Calculations on K4TlI5 (C2/m) with DFT-PBE yield an average volume per atom of 46.1 A^3/atom.

With r2SCAN+rVV10, we obtain for KGeTaS5 (P-1) an average volume per atom of 24.1 A^3/atom.

Calculations on Zr6CI12 (R-3) with r2SCAN+rVV10 yield an average volume per atom of 32.5 A^3/atom.

With DFT-r2SCAN, we obtain for UIrPtAlSi (P4/nmm) an average volume per atom of 17.6 A^3/atom.

With DFT-PBEsol, we obtain for AlNb3O6 (P63/mcm) an average volume per atom of 10.8 A^3/atom.

Calculations on NaGeH3 (R3m) with DFT-r2SCAN yield an average volume per atom of 14.8 A^3/atom.

With LAK, we obtain for CaMgSi (Pnma) an average volume per atom of 22.6 A^3/atom. Measurements on it find a volume of 22.68 Å³/atom (100 K, diffraction).

Calculations on SiN (Cmc21) with DFT-PBE yield an average volume per atom of 12.9 A^3/atom.

Calculations on NiInSn2 (P4/nmm) with DFT-r2SCAN yield an average volume per atom of 21.9 A^3/atom.

With DFT-r2SCAN, we obtain for NaBi(SO4)2 (C2/m) an average volume per atom of 14.3 A^3/atom.

Calculations on TaCo4P2 (P42/mnm) with DFT-r2SCAN yield an average volume per atom of 11.5 A^3/atom.

Calculations on AlCrVO4 (Imma) with r2SCAN+U yield an average volume per atom of 9.9 A^3/atom.

Calculations on orthorhombic MnFeP with DFT-PBE yield an average volume per atom of 11.2 A^3/atom.

With r2SCAN+D4, we obtain for TiNbI5 (P-1) an average volume per atom of 33.3 A^3/atom.

With DFT-PBE, we obtain for HfMoO5 (C2/c) an average volume per atom of 17.6 A^3/atom.

Calculations on (H3O)UO2(PO4) (P21/c) with r2SCAN+rVV10 yield an average volume per atom of 12.9 A^3/atom.

With r2SCAN+D4, we obtain for Ge3TeSe2 (R3m) an average volume per atom of 25.6 A^3/atom.

Calculations on TiNb2Ni4Pt3 (Cm) with DFT-PBE yield an average volume per atom of 14.2 A^3/atom.

With r2SCAN+rVV10, we obtain for CsAgFeF6 (P41) an average volume per atom of 16.6 A^3/atom. When CsAgFeF6 (Pnma) is measured, the volume is 16.27 Å³/atom (diffraction).

Calculations on CsInBr3 (I4/m) with r2SCAN+rVV10 yield an average volume per atom of 36.9 A^3/atom.

With r2SCAN+U, we obtain for Cs3MnO4 (I-42m) an average volume per atom of 23.9 A^3/atom.

Calculations on cubic double perovskite Sr2CrSbO6 with r2SCAN+U yield an average volume per atom of 12.3 A^3/atom.

Calculations on Hf6NiGe2 (I4/m) with DFT-r2SCAN yield an average volume per atom of 18.8 A^3/atom.

Calculations on MnF2 (Pnma) with r2SCAN+U yield an average volume per atom of 11.8 A^3/atom. Experimentally, MnF2 (P42/mnm) has a volume of 13.10 Å³/atom (diffraction).

Calculations on Cr2ThO4 (I41/a) with DFT-HSE06 yield an average volume per atom of 12.4 A^3/atom.

With DFT-r2SCAN, we obtain for CrPd7Si (P4/nmm) an average volume per atom of 15.0 A^3/atom.

Calculations on Li4MnF8 (P2) with r2SCAN+U yield an average volume per atom of 10.8 A^3/atom.

With DFT-r2SCAN, we obtain for Na4Be2O(BO3)2 (C2) an average volume per atom of 9.9 A^3/atom.

With r2SCAN+rVV10, we obtain for Mg4TeSe2S (I-42m) an average volume per atom of 26.7 A^3/atom.

With DFT-r2SCAN, we obtain for NaCl3 (Pm-3n) an average volume per atom of 20.4 A^3/atom.

Calculations on Li2Mg3SnTe2 (P3m1) with DFT-r2SCAN yield an average volume per atom of 27.3 A^3/atom.

With DFT-r2SCAN, we obtain for Eu2RhPt (Amm2) an average volume per atom of 23.6 A^3/atom.